First-principles data

Q: What does HSE06 give for monoclinic CsH3Cd2S2O10 (space group C2/m) (on the lattice of CsH3Cu2S2O10)?
A: The calculated band gap is 5.1 eV.

Task: estimate the HISS result for hexagonal Y2TiPd6 (space group P6/mmm).
Answer: calculated band gap 0.0 eV

Task: estimate the B3LYP result for monoclinic GeF4 (tetrafluorogermane) (space group C2/c).
Answer: calculated band gap 8.2 eV

Task: estimate the AM05 result for orthorhombic NbZr2N (space group Immm).
Answer: calculated band gap 0.0 eV

Q: What does HSE06 give for tetragonal TlAu2PO4 (space group I-42m) (on the lattice of KAu2PO4)?
A: The calculated band gap is 1.7 eV.

Q: What does r2SCAN give for cubic Ba2ReNiO6 (space group Fm-3m)?
A: The calculated band gap is 0.0 eV.

Task: estimate the PBEsol result for tetragonal Sr3MgZr4O12 (space group P-42m).
Answer: calculated band gap 3.8 eV

Q: What does HISS give for monoclinic YScNb3C4 (space group Cm) (+2.4% biaxial strain in the (001) plane)?
A: The calculated band gap is 0.0 eV.

Task: estimate the HSE06 result for monoclinic SrVO3 (space group P2_1/m).
Answer: calculated band gap 2.5 eV

Task: estimate the PBEsol0 result for trigonal CdZn5Se4Te2 (space group P31m) (-1.6% biaxial strain in the (0001) plane).
Answer: calculated band gap 2.3 eV

Task: estimate the HSE06 result for trigonal Rb3Cs3Cd6AsP5 (space group P31m) (-0.75% uniaxial strain along [1-100]).
Answer: calculated band gap 0.8 eV

Task: estimate the LDA result for In6P4AsSb (space group P3m1) (-3% biaxial strain in the (0001) plane).
Answer: calculated band gap 0.0 eV

Q: What does HSE06 give for cubic MgTe (magnesium telluride) (space group F-43m)?
A: The calculated band gap is 3.2 eV.
Experiment gives it a band gap of 3.6 eV.

Task: estimate the HSE06 result for monoclinic ordered Zn4Al0.5Ga0.5 (space group C2/m) (-1.5% biaxial strain in the (001) plane) (remark: doubtful: it relaxed to a cell whose proportions differ from the given one's by over 8%).
Answer: calculated band gap 0.0 eV

Task: estimate the r2SCAN result for orthorhombic TiPdSi (space group Pnma).
Answer: calculated band gap 0.0 eV

Task: estimate the PBEsol result for TiNiCo2 (space group P4/mmm) (at 2.5 GPa).
Answer: calculated band gap 0.0 eV

Task: estimate the LDA result for tetragonal Na3MoO4 (space group I-42m) (remark: doubtful: the gap is so narrow that the bands may be crossed or inverted).
Answer: calculated band gap 0.1 eV

Task: estimate the HSE06 result for rhombohedral Nb5CN4 (space group R-3m) (at 20 GPa).
Answer: calculated band gap 0.0 eV

Task: estimate the HSE06 result for Nb2MoReSe8 (space group P3m1) (-1% biaxial strain in the (0001) plane).
Answer: calculated band gap 0.0 eV

Q: What does HSE06 give for orthorhombic IrCo5Ag2 (space group Amm2) (-0.5% uniaxial strain along [001])?
A: The calculated band gap is 0.0 eV.

Task: estimate the PBEsol+D3(BJ) result for tetragonal Na2La2SbCl5 (space group I4/mmm) (at 2 GPa).
Answer: calculated band gap 0.0 eV

Q: What does LDA give for cubic MnFeSi2 (space group Fm-3m)?
A: The calculated band gap is 0.0 eV.

Q: What does r2SCAN give for hexagonal Cu3Sn (space group P6_3/mmc) (+1.5% shear strain between [0001] and [11-20])?
A: The calculated band gap is 0.0 eV.
In experiments on unstrained Cu3Sn (Cmcm), the band gap is 0 eV (metallic, no gap).

Q: What does PBEsol give for Be8CoIrAl2 (space group P-4m2) (+1% uniaxial strain along [100])?
A: The calculated band gap is 0.4 eV.